Calculated properties

monoclinic Ag3Te2 [#3] | DFT-r2SCAN | lattice constant a: 4.332 Å | b: 6.674 Å | cell length c: 4.337 Å
monoclinic Ta2NbW3C6 [#8] | DFT-r2SCAN | lattice constant a: 5.962 Å | b: 5.720 Å | cell length c: 7.869 Å
cubic PrVO3 [#221] | PBEsol+U+SOC | density of states within about 0.4 eV of the Fermi energy: 0.576 states/eV per atom | maximum spin magnetic moment on a single atom: 1.912 μB | highest atom-resolved orbital moment mL in absolute value: 0.601 μB; vs measured: PrVO3 (P21/c): ordered moment = 1.62 μB (single crystal, for Pr, 10 K, single-crystal neutron diffraction)
tetragonal Mn3FeAl4 [#123], neutral aluminum on the manganese site (Al_Mn) (next to 8 Al and 6 Mn), 32-atom supercell, elemental reference states | DFT-r2SCAN (remark: doubtful: it includes the strain energy of another functional's geometry) | ΔEf: 0.9 eV
monoclinic ordered In0.4Al0.6P [#5], substitutional germanium impurity at the indium site (Ge_In), 1-in-6 replacement | MS0 (remark: doubtful: it includes the strain energy of another functional's geometry) | substitution energy: 1.5 eV
Y2Cu2Ga [Immm] | DFT (LDA) | density of states within about 0.2 eV of the Fermi energy: 0.810 states/eV per atom
Zn2Ga2Al3 [C2/m], (100) surface, 17.1 Å film | BLYP | work function Φ: 3.7 eV
tetragonal Sr2RuCuO6(100) slab [#87], 7.9-Å-thick slab | DFT-PBEsol | mean nearest-neighbour distance: 1.957 Å | geometric slab thickness excluding atomic radii: 8.193 Å | shortest interatomic distance d_min: 1.707 Å
A15 V3Pd, substitutional tin impurity at the vanadium site (Sn_V), 1-in-24 replacement | HISS (remark: doubtful: the cells may differ in a second way, such as a distortion that only some of them made, so their differences needn't come from the stated change) | density of states within about 0.4 eV of the Fermi energy: 0.540 states/eV per atom
tetragonal Sc4AgZn5 [#123], neutral hydrogen in an interstitial position (H_i), 40-atom simulation cell | DFT-r2SCAN | maximum atomic displacement in the host lattice: 0.224 Å
ScNi4As2 [P42/mnm] | DFT-PBEsol | density of states within about 0.4 eV of the Fermi energy: 0.722 states/eV per atom
tetragonal Sc4Ru3Pd [#123], neutral vacant ruthenium site (Va_Ru) (site 3 of 3), 32-atom supercell, elemental reference states | DFT-r2SCAN | ΔEf: 1.6 eV